Simulation summary

Compound; Space group; System; Method; Atomic volume [Å3/atom]; experiment
thallium palladium oxide TlPd2O4; I4_1/a; -; GGA-PBE; 13; -
bismuth oxide (Bi2O3); Fd-3m; -; r²SCAN; 18; Bi2O3 (P-421c): volume = 16.91 Å³/atom (diffraction)
CsNaP2S6; C2; -; r²SCAN+rVV10; 26; -
potassium nickel(IV) periodate (KNiIO6); P312; -; GGA-PBE; 15; -
CaHSI; P6_3mc; -; r²SCAN+rVV10; 27; -
LaIBr; P6_3mc; -; r²SCAN+rVV10; 37; -
potassium palladium selenide K2Pd3Se4; Fddd; spin-restricted; r²SCAN+rVV10; 25; -
cesium gold uranium telluride CsAuUTe3; Cmcm; -; r²SCAN+rVV10; 35; -
sodium ytterbium cadmium antimonide Na2YbCdSb2; Pmc2_1; -; r²SCAN+rVV10; 27; -
sodium beryllium phosphide NaBe4P3; P4/mmm; -; r²SCAN+rVV10; 15; -
cadmium manganese oxide CdMn3O6; R3; -; r²SCAN+U; 11; -
rubidium gold iodide RbAuI3; I4/mmm; -; HSEsol; 40; RbAuI3 (C2/m): volume = 40.85 Å³/atom (295 K, diffraction)